{"formula": "Pt3PdGeSi3", "sg": "Pm, No. 6", "case": "+1.6% equibiaxial strain in (001)", "xc": "PET-MAD-S 1.6 (machine-learned potential)", "volume [Å³/atom]": 15.6}
{"formula": "CoNi3Si4", "sg": "Pm", "xc": "DFT (LDA)", "density of states within about 0.2 eV of the Fermi level [states/eV per atom]": 0.293}
{"formula": "FeTeSe", "sg": "Pmn21, No. 31", "xc": "DFT-PBEsol", "lattice constant a [Å]": 3.702, "lattice constant b [Å]": 4.944, "lattice constant c [Å]": 5.939, "density [g/cm³]": 8.018, "mean distance to the nearest neighbour [Å]": 2.410, "shortest distance from Fe to its first shell of neighbours [Å]": 2.379}
{"formula": "cubic TiC", "xc": "PW91", "remark": "without LO-TO splitting", "top optical phonon [cm-1]": 511}
{"formula": "Ti3NbCo8", "sg": "R3m", "xc": "DFT-PBEsol", "volume [Å³/atom]": 11.8}
{"formula": "hafnium titanium silicide (HfTi3Si8)", "sg": "Amm2, No. 38", "xc": "DFT-PBEsol", "volume [Å³/atom]": 14.5}
{"formula": "iridium silicide (IrSi)", "sg": "P213, No. 198", "xc": "DFT-r2SCAN", "lowest optical phonon at the zone centre (negative if imaginary) [cm⁻¹]": 117.9}
{"formula": "CaMg2Pb intermetallic", "sg": "P4/mmm, No. 123", "xc": "DFT-PBEsol", "energy of formation [eV/atom]": -0.14}
{"formula": "Co2Ni3Cu3", "sg": "P4mm", "case": "+1% biaxial strain in the (110) plane", "xc": "DFT-PBEsol", "spin polarisation near the Fermi level [%]": -65.28, "mean in-plane stress, positive in tension [GPa]": 1.766}
{"formula": "tetragonal CrB", "sg": "I41/amd", "case": "+2.25% shear strain between [110] and [001]", "xc": "SCAN", "density of states within about 0.2 eV of the Fermi level [states/eV per atom]": 0.496}
{"formula": "Co2Pd intermetallic", "sg": "I4/mmm, No. 139", "xc": "DFT-PBEsol", "density of states within about 0.2 eV of the Fermi level [states/eV per atom]": 0.867, "mean Fermi velocity [10⁵ m/s]": 3.712, "spin polarisation near the Fermi level [%]": -62.20, "largest spin moment on one atom [μB]": 1.719}
{"formula": "IrAuAg2 intermetallic", "sg": "Pmm2, No. 25", "xc": "DFT-PBEsol", "volume [Å³/atom]": 16.1}
{"formula": "CdZnSeTe", "sg": "P3m1, No. 156", "case": "+0.8% strain applied along the [11-20] axis", "xc": "DFT-PBEsol", "energy relative to the unstrained cell [meV/atom]": 0.293, "uniaxial stress, positive in tension [GPa]": 0.419}
{"formula": "Y2Si2O7", "sg": "P21/m", "case": "+2% uniaxial strain along [100]", "xc": "HSE06@PBE", "computed smallest direct gap [eV]": 7.131}
{"formula": "nickel vanadium bismuth oxide (NiVBiO6)", "sg": "Cc, No. 9", "xc": "r2SCAN+rVV10", "largest spin moment on one atom [μB]": 1.014}
{"formula": "magnesium aluminum tin oxide (MgAl2SnO6)", "sg": "P-3m1, No. 164", "case": "-3% equibiaxial strain in (0001)", "xc": "vdW-DF2", "volume [Å³/atom]": 11.8}
{"formula": "PbCaTiSnO6", "sg": "I-4, No. 82", "xc": "SevenNet-0 (machine-learned potential)", "lowest optical phonon at the zone centre (negative if imaginary) [cm⁻¹]": -101.8}
{"formula": "titanium tungsten vanadium oxide (Ti2WVO8)", "sg": "Cmmm, No. 65", "xc": "DFT-PBEsol", "remark": "not the ground state", "net moment [μB/atom]": 0.22}
{"formula": "Cr2TeO6", "sg": "P42/mnm, No. 136", "case": "+0.75% equibiaxial strain in (001)", "xc": "DFT-PBE", "remark": "not the ground state", "largest spin moment on one atom [μB]": 2.764, "mean in-plane stress, positive in tension [GPa]": 2.542, "experimental value": "unstrained Cr2TeO6 (P42/mnm): ordered moment = 2.45 μB (powder, for Cr, 4.2 K, neutron diffraction)"}
{"formula": "SrMg intermetallic", "sg": "Pm-3m, No. 221", "case": "at a pressure of 4 GPa", "xc": "DFT-PBEsol", "volume [Å³/atom]": 30.5}
{"formula": "rubidium potassium chloride (RbK5Cl6)", "sg": "C2/m, No. 12", "case": "+0.75% equibiaxial strain in (100)", "xc": "PET-MAD-S 1.6 (machine-learned potential)", "volume [Å³/atom]": 32.2}
{"formula": "magnesium zirconium osmium carbide (MgZrOs2C4)", "sg": "P4mm, No. 99", "xc": "LAK", "density of states within about 0.2 eV of the Fermi level [states/eV per atom]": 0.490}
{"formula": "Ge2SnSiO8", "sg": "Pm, No. 6", "case": "+0.5% equibiaxial strain in (001)", "xc": "HSE06@PBE", "computed band gap [eV]": 3.52}
{"formula": "2H Cu3Al martensite", "case": "-1% equibiaxial strain in (001)", "xc": "PET-OMat-S (machine-learned potential)", "volume [Å³/atom]": 12.2}
{"formula": "hafnium titanium nickel silicide (Hf2TiNiSi8)", "sg": "Pm, No. 6", "case": "+3% equibiaxial strain in (001)", "xc": "DFT-PBEsol", "density of states within about 0.4 eV of the Fermi level [states/eV per atom]": 0.312, "energy relative to the unstrained cell [meV/atom]": 13.49, "mean in-plane stress, positive in tension [GPa]": 4.607}
{"formula": "CdHgSSe", "sg": "R3m, No. 160", "case": "-1.5% [0001] uniaxial strain, lateral dimensions fixed", "xc": "Stillinger-Weber (force field)", "remark": "without LO-TO splitting", "top optical phonon [cm-1]": 349}
{"formula": "barium strontium titanium oxide (BaSrTi2O6)", "sg": "R3m, No. 160", "xc": "PBEsol+U", "remark": "doubtful", "hole mass (harmonic mean over directions) [m_e]": 1.308}
{"formula": "gold cadmium nickel selenide (Au3CdNiSe4)", "sg": "P-43m, No. 215", "xc": "DFT-PBEsol", "net moment [μB/atom]": 0.08}
{"formula": "Ga3PAs2", "sg": "P3m1", "case": "+2.25% shear strain between [0001] and [1-100]", "xc": "CHGNet 0.3.0 (machine-learned potential)", "energy relative to the unstrained cell [meV/atom]": 0.172, "shear stress [GPa]": 0.133}
{"formula": "L12 Fe3Ge", "xc": "MACE-MPA-0 (machine-learned potential)", "energy of formation [eV/atom]": -0.08}
{"formula": "hexagonal-diamond Ge", "sg": "P63/mmc", "xc": "GFN1-xTB (tight binding)", "volume [Å³/atom]": 24.3, "experimental value": "Ge (Fd-3m): volume = 22.63 Å³/atom (diffraction)"}
{"formula": "CdMg2Bi2 intermetallic", "sg": "P-3m1, No. 164", "xc": "SevenNet-l3i5 (machine-learned potential)", "remark": "without LO-TO splitting", "top optical phonon [cm-1]": 184}